First-principles data

Crystal	Space group	System	Functional	Remark	Result	lab value
BaAsO3	R3m, No. 160	-	HSE06	-	crystal density 4.906 g/cm3; average distance from each atom to its closest neighbor 1.929 Å; lattice constant a 5.671 Å; c-axis lattice parameter 18.98 Å; average distance from the As site to its 6 nearest neighbors 2.207 Å	-
In2AlP3	Imm2, No. 44	-	vdW-DF3-opt2	-	calculated energy gap 1.12 eV	-
PtAu2Hg	Cmm2, No. 35	-	HSE06	-	calculated energy gap 0.00 eV	-
MgScIrPt	F-43m, No. 216	-	PET-OMAD-S (machine-learned potential)	-	wavenumber of the lowest-lying optical phonon at the Brillouin zone centre (negative if imaginary) 123.4 1/cm	-
ordered Ba0.5Sr0.5SnN2	I-4, No. 82	-	mBEEF	doubtful: the cell and its end members may not have kept one structure	enthalpy of mixing ΔH_mix from the I-42d end members BaSnN2 and SrSnN2 9.192 meV atom⁻¹	-
Lu2HfC2	Immm	-	HSE06	-	atomic volume 17.0 Å³ per atom	-
YNi2Al	P6_3/mmc, No. 194	-	HSEsol	-	N(E) within ~0.2 eV of EF 0.468 states/eV per atom	-
Hg2ZnSe3	P3m1, No. 156	under 8 GPa pressure	Stillinger-Weber (force field)	without LO-TO splitting	highest phonon wavenumber at q = 0 (without LO–TO splitting) 349 1/cm	-
ScYN2	P4/nmm, No. 129	-	PBEsol	-	atomic volume 12.8 Å³ per atom	-
B2 NiAl	Pm-3m	+4.5% shear strain between [001] and [110]	HSE06	-	N(E) within ~0.2 eV of EF 0.299 states/eV per atom; mean magnitude of the group velocity on the Fermi surface 9.688 10⁵ m/s; E_strain 9.117 meV atom⁻¹; shear stress 5.533 GPa	-
ordered Sn0.5Ge0.5	P-6m2, No. 187	uniaxial strain ε = -2% along [0001]	r2SCAN	-	N(E) within ~0.2 eV of EF 0.033 states/eV per atom; E_strain 4.700 meV atom⁻¹; uniaxial stress σ (positive in tension) -2.488 GPa	-
stannite Cu2HgGeS4	-	-	LDA	-	atomic volume 18.9 Å³ per atom	volume = 19.84 Å³/atom (diffraction)
Ba2Ag	R-3m, No. 166	-	LAK	doubtful: it includes the strain energy of another functional's geometry	ΔHf -0.10 eV atom⁻¹	-
Cd2Rh2Ge	C2/m	-	HSE12s	-	atomic volume 17.6 Å³ per atom	-
ordered Mg0.25Zn0.75Te	R3m, No. 160	-	r2SCAN	-	atomic volume 29.8 Å³ per atom	-
SrAlGaB2O7	R3	-3% biaxial strain in the (0001) plane	HSE06	-	lattice strain Δd/d0 of the (0001) planes 2.742 %	-
Cu3O	P-31m, No. 162	-	r2SCAN	-	N(E) within ~0.2 eV of EF 0.208 states/eV per atom	-
In3Al3PN5	P3m1, No. 156	-	PBEsol	-	atomic volume 14.1 Å³ per atom	-
SrC2	P42/mnm	-	rev-vdW-DF2	-	atomic volume 20.2 Å³ per atom	SrC2 (I4/mmm): volume = 19.09 Å³/atom (diffraction)
MgSnS3	R-3, No. 148	-	HSE06+D3(BJ)	-	atomic volume 20.1 Å³ per atom	-
Bi2ScO4F	C2/m, No. 12	in the Bi2TlO4F lattice	r²SCAN+D3(BJ)-ATM	without LO-TO splitting	highest phonon wavenumber at q = 0 (without LO–TO splitting) 505 1/cm	-
MgHfZn	P4/nmm, No. 129	-	r²SCAN+SOC	-	ΔHf -0.12 eV atom⁻¹	-
AuMg3Zn2	Amm2, No. 38	-	PBEsol	-	θD from elastic constants 298.8 K	-
ordered ZnSnP1.5Sb0.5	C2, No. 5	-	SevenNet-0 (machine-learned potential)	-	incompressibility 56 GPa	-
LaRuGe	P4/nmm, No. 129	-	r2SCAN	-	N(E) within ~0.4 eV of EF 0.674 states/eV per atom	-
BaSbAsO6	P312, No. 149	-	PET-OMAD-S+D3(BJ) (machine-learned potential)	-	wavenumber of the lowest-lying optical phonon at the Brillouin zone centre (negative if imaginary) 97.59 1/cm; κl,avg (300 K) 6.437 W/mK; κL perpendicular to c at 300 K 7.614 W/mK; c-axis κ_lat at 300 K 4.082 W/mK; average κL at 300 K (isotopically pure) 6.465 W/mK	-
indium(III) phosphide (InP)	P4_2/mnm, No. 136	-	r2SCAN	without LO-TO splitting	highest phonon wavenumber at q = 0 (without LO–TO splitting) 348 1/cm	InP (zinc blende, F-43m): highest zone-centre phonon = 305 cm⁻¹ (single crystal, 300 K, Raman scattering)
SrYPt2Zn2	P-3m1, No. 164	-	BEEF-vdW	-	stiffness matrix element C44 22.54 GPa; νH 0.363; longitudinal wave velocity of the polycrystalline aggregate 3.232 km/s; isotropic aggregate VS 1.500 km/s; θD from elastic constants 178.0 K	-
ordered Zn0.5Cd0.5AsP	P1, No. 1	-	GAM	-	maximum phonon frequency at Γ (simulation cell) 377.6 1/cm	-
HfRhNiCu	Pmmm, No. 47	-	WC	-	wavenumber of the lowest-lying optical phonon at the Brillouin zone centre (negative if imaginary) 130.8 1/cm	-
ordered Mg0.75Zn0.25S	Cmmm, No. 65	-	GW (G0W0 from PBEsol)	-	calculated Eg (direct) 2.652 eV	-
Zn4TaPN6	Cm	on the lattice of Zn4AsPN6	HSE06	-	calculated Eg (direct) 3.964 eV	-